{"formula": "SrCaAuSb", "sg": "F-43m", "case": "-0.75% uniaxial strain along [100]", "xc": "HSE", "density [g/cm^3]": 6.476, "mean NN distance [Å]": 3.321, "smallest first-neighbour distance of antimony [Å]": 3.325, "distance from antimony to the furthest atom in its first coordination sphere [Å]": 3.350, "avg. transverse strain εT [%]": 0.222}
{"formula": "Mg2HgSeTe2", "sg": "P1", "xc": "r²SCAN", "volume per atom [Å3/atom]": 31.8}
{"formula": "TiSi2-type RuAl2", "xc": "HSE", "theoretical Eg (direct) [eV]": 1.793}
{"formula": "Lu4CNO2", "sg": "I4/mmm", "xc": "GGA-PBEsol", "lowest zone-center optical phonon frequency (negative if imaginary) [cm⁻¹]": 130.7, "phonon contribution to the basal-plane electrical resistivity at 300 K [μΩ·cm]": 17.25, "phonon-induced electrical resistivity in the c direction at 300 K [μΩ·cm]": 17.48, "total EPC strength λ": 0.295, "mean free path of electrons at 300 K [nm]": 12.02}
{"formula": "α-quartz silicon dioxide", "sg": "P3221", "case": "P = 4.5 GPa", "experimental value": "SiO2 (P3221) at ambient pressure: optical gap = 9.65 eV (low-loss EELS onset)", "xc": "TPSS", "theoretical VBM–CBM gap [eV]": 6.28}
{"formula": "RePd8", "sg": "I4/mmm", "xc": "GGA-PBEsol", "remark": "without LO-TO splitting", "top zone-centre optical mode [cm⁻¹]": 223}
{"formula": "NaHgSbS4", "sg": "I-4", "case": "on the lattice of NaHgPS4", "xc": "r²SCAN", "lowest zone-center optical phonon frequency (negative if imaginary) [cm⁻¹]": 39.11, "mean high-frequency relative permittivity": 4.977, "n_avg (long-wavelength limit, mean over directions)": 2.231, "birefringence (ne − no)": -0.051}
{"formula": "SbSAt", "sg": "P21/m", "xc": "DFT-LDA", "volume per atom [Å3/atom]": 32.9}
{"formula": "HfZr4TiN6", "sg": "P4mm", "xc": "optB88-vdW", "density of states N(E) averaged over approximately EF ± 0.4 eV [states/eV per atom]": 0.359}
{"formula": "MgAu2GeS2Se2", "sg": "C2", "xc": "r²SCAN", "remark": "doubtful", "effective mass of electrons [mₑ]": 0.35}
{"formula": "MgHfGa2", "sg": "P4/mmm", "xc": "SOGGA", "remark": "without LO-TO splitting", "top zone-centre optical mode [cm⁻¹]": 307}
{"formula": "CsNaHgS2", "sg": "I-4m2", "xc": "GGA-PBEsol", "ΔHf [eV per atom]": -0.82}
{"formula": "BaSr2Ca3", "sg": "P4/mmm", "xc": "PET-MAD-S 1.6 (machine-learned potential)", "volume per atom [Å3/atom]": 50.5}
{"formula": "In5GaP5As", "sg": "P3m1", "case": "+2% equibiaxial strain in (11-20)", "xc": "PBEsol0", "theoretical Eg (direct) [eV]": 1.230}
{"formula": "stannite Cu2HgSnSe4", "xc": "DFT-LDA", "remark": "without LO-TO splitting", "top zone-centre optical mode [cm⁻¹]": 228}
{"formula": "In2AlN3", "sg": "P3m1", "case": "-1% biaxial strain in the (0001) plane", "xc": "r²SCAN", "length of lattice vector a [Å]": 3.347, "c [Å]": 8.434, "density [g/cm^3]": 6.061, "mean NN distance [Å]": 2.010, "smallest first-neighbour distance of nitrogen [Å]": 1.855, "distance from nitrogen to the furthest atom in its first coordination sphere [Å]": 2.185}